DFT results

Cr3Fe3Ni2C2 [P-4m2], +1.6% uniaxial strain along [110] | PBEsol (remark: doubtful) | lattice constant a 3.743 Å | lattice constant c 7.458 Å | density 7.389 g/cm³ | mean distance to the nearest neighbour 2.011 Å | shortest distance from Ni to its first shell of neighbours 2.594 Å | longest distance from Ni to its first shell of neighbours 2.690 Å
orthorhombic HfTiC2 [Pmmn] | PBEsol | density of states within about 0.2 eV of the Fermi level 0.152 states/eV per atom
PdFe3 [C2/m], on the lattice of MnFe3 | PBE | mean distance to the nearest neighbour 2.368 Å | mean distance from the Pd site to its 12 nearest neighbours 2.546 Å
cubic MnPtAs [F-43m], no spin | PBEsol | volume 16.2 Å³ per atom
orthorhombic AlNbO4 [Pbcn], -1.2% biaxial strain in the (001) plane | r2SCAN | volume 9.9 Å³ per atom
AuCl, sheet, on the lattice of AuBr | revPBE+D3(BJ) | ionization energy 5.68 eV
monoclinic YSc2Ga3N6 [C2], +1.5% biaxial strain in the (010) plane, other dimensions held | vdW-DF2 | calculated smallest direct gap 1.545 eV
GaP [F-43m], on the lattice of GaAs | HSE06+D3(BJ) | calculated band gap 1.44 eV; vs measured: unstrained GaP (zincblende, F-43m): band gap 2.25 eV (indirect)
CaNi5 [P6/mmm], on the lattice of CaZn5 | PBE | mean distance to the nearest neighbour 2.711 Å | mean distance from the Ni site to its first shell of neighbours 2.654 Å
tetragonal SrCaZr2O6 [P4/mmm] | PBE (remark: without LO-TO splitting) | highest zone-center phonon 776 cm⁻¹
hexagonal MgV6Ge6 [P6/mmm] | PBE | magnetic moment 0.00 μB per atom
orthorhombic SiSe2 [Ibam], +1.5% biaxial strain in the (001) plane | PBEsol+D3 (remark: doubtful: it relaxed to a cell whose proportions differ from the given one's by over 8%) | lowest optical phonon at the zone centre (negative if imaginary) 56.60 cm⁻¹
dhcp Al [P6_3/mmc], at 1.5 GPa | optB88-vdW | calculated band gap 0.00 eV; vs measured: Al (Fm-3m) at ambient pressure: band gap 0 eV (a metal, no gap)
Ag2Se [Fm-3m], +2.4% biaxial strain in the (001) plane, other dimensions held | PBE | energy relative to the unstrained cell 7.816 meV/atom | mean in-plane stress, positive in tension 2.471 GPa
monoclinic K8LiAlP4 [C2/m], +1.5% biaxial strain in the (010) plane | SevenNet-l3i5 (machine-learned potential) | volume 37.9 Å³ per atom
alpha-LiFeO2-type LiInO2, +1.5% biaxial strain in the (001) plane | r²SCAN+rVV10 | energy relative to the unstrained cell 3.482 meV/atom | mean in-plane stress, positive in tension 3.604 GPa
orthorhombic Na4AgF3Br2 [Immm] | PET-MAD-S 1.6+D3(BJ) (machine-learned potential) | lowest optical phonon at the zone centre (negative if imaginary) -102.8 cm⁻¹
trigonal GeSiO4 [P321], at 9 GPa | PBEsol | electron effective mass 0.52 electron masses
trigonal Cd4S3Se [P3m1] | PBEsol (remark: doubtful) | static dielectric constant 10.6
Pb3Si2C3 [P3m1] | rev-vdW-DF2 | density of states within about 0.2 eV of the Fermi level 0.199 states/eV per atom
tetragonal IrMn [P4/mmm] | PW91 | magnetic moment 0.00 μB per atom
trigonal Al2PAs [P3m1], +1% uniaxial strain along [11-20] | r2SCAN | static dielectric constant 9.9
trigonal InGaAlAs3 [P3m1], +1.5% uniaxial strain along [11-20], other dimensions held | GFN1-xTB (tight binding) (remark: without LO-TO splitting) | highest zone-center phonon 320 cm⁻¹
La2TiO5 [Pnma], -2% biaxial strain in the (010) plane | r2SCAN | energy relative to the unstrained cell 7.408 meV/atom | mean in-plane stress, positive in tension -3.671 GPa
rhombohedral BiSb3S6 [R3m] | PBE+D3(BJ) | density 5.292 g/cm³ | mean distance to the nearest neighbour 2.720 Å | lattice constant a 3.912 Å | lattice constant c 54.45 Å | mean distance from the S site to its first shell of neighbours 2.787 Å
t-HfO2 | PET-OMat-S (machine-learned potential) | shear modulus (Hill average) 55.25 GPa | Young's modulus (Hill average) 150.1 GPa | elastic constant C11 366.8 GPa | elastic constant C12 224.5 GPa | elastic constant C13 54.82 GPa | elastic constant C33 270.0 GPa; vs measured: HfO2 (P21/c): shear modulus 109.2 GPa (powder, sonic resonance at room temperature); HfO2 (monoclinic, P21/c): Young's modulus 240 GPa (298 K)
ZnPbO2 [P4mm], -3% uniaxial strain along [100] | LDA | calculated band gap 1.58 eV
monoclinic PbGeO2 [Cm], at 1 GPa | rev-vdW-DF2 | electron effective mass 0.46 electron masses
orthorhombic NiPtGeSi [Pmn2_1] | PBEsol | volume 14.1 Å³ per atom
rhombohedral Al2Ga2PAs3 [R3m] | PBEsol (remark: doubtful) | electron effective mass 0.08 electron masses
Hf3ZrO8 [C2/c] | PBE | density 9.195 g/cm³ | mean distance to the nearest neighbour 2.075 Å | lattice constant a 7.214 Å | lattice constant b 20.95 Å | lattice constant c 5.101 Å | β of the conventional cell 135.0 °
NaSbSe2 [R-3m] | PBEsol | elastic constant C33 53.35 GPa | elastic constant C44 23.15 GPa | Poisson's ratio (Hill average) 0.255 | longitudinal speed of sound in a polycrystal 3.757 km/s | transverse speed of sound in a polycrystal 2.155 km/s | elastic Debye temperature 242.7 K